Simulation summary

crystal  space group  case  functional  volume [Å³/atom]  observed
CSi9  No. 82  -  PBEsol  18  -
SrRhGa  No. 129  (001)-plane biaxial strain: -1.5%  AM05  23  -
Mo  P6/mmm  -  MS2  16  Mo (Im-3m): volume = 15.59 Å³/atom (diffraction)
Bi4As2Se3S  No. 8  -  HISS  28  -
LuNi  No. 221  -  PBEsol  17  -
H4SnNCl3  No. 146  3 GPa  LDA  16  -
GaNbO4  I41md  -  r2SCAN+rVV10  11  GaNbO4 (C2): volume = 12.59 Å³/atom (diffraction)
Pb3Hg2SSe4  No. 160  -  PET-OMAD-S (machine-learned potential)  33  -
Ru3Ir  No. 187  -  MS2  14  -
W3VCN  No. 44  -  r2SCAN  12  -
zinc-blende ZnSe  F-43m  -1.5% uniaxial strain along [111]  PET-MAD-S 1.6 (machine-learned potential)  23  unstrained ZnSe (F-43m): volume = 22.76 Å³/atom (diffraction)
In5GaAs2Sb4  No. 5  -  HISS  31  -
Zn2SnSiAsP3  P1  -  PBEsol  21  -
TaGe2  P4/nmm  -  vdW-DF3-opt2  17  TaGe2 (P6222): volume = 15.79 Å³/atom (diffraction)
BaPt4Cd  No. 216  -  r2SCAN+SOC  20  -
PbCd2ZnSe4  No. 6  -  PBEsol  28  -
CdMg2S2Se  No. 160  8 GPa  HISS  22  -
Rb4Au4Se2TeS  No. 44  4 GPa  MACE-MPA-0 (machine-learned potential)  29  -
Cu2SiSe3  Cmc21  -  HSE06  21  -
CsRbBr2  No. 187  1/1 superlattice  PET-MAD-S 1.6 (machine-learned potential)  45  -
Ni6InSb  P-6m2  -  r2SCAN  13  -
Sr2OsO6  No. 147  -  r2SCAN+D3(BJ)  12  -
L12 Ag3Mg  -  -  PET-OMAD-S (machine-learned potential)  17  volume = 17.34 Å³/atom (diffraction)
InGa3AlSb5  No. 160  -  PET-OMAD-S (machine-learned potential)  30  -
SnGeSi4  No. 156  -  PET-MAD-S 1.6 (machine-learned potential)  23  -
LaIrGe2Si  I4mm  -  MACE-MPA-0 (machine-learned potential)  19  -
CdHg3STe3  No. 160  -  MS0  32  -
SrMg  Pm-3m  -  TM  35  -
TiGaSi  No. 63  -  PET-OMAD-S (machine-learned potential)  15  -
HfPtCuIn  No. 216  -  mBEEF  17  -
Ta3Co2Rh3  No. 65  -  HSE06  14  -
ilmenite-type ZnSiO3  -  -  LDA  9  ZnSiO3 (C2/c): volume = 11.05 Å³/atom (diffraction)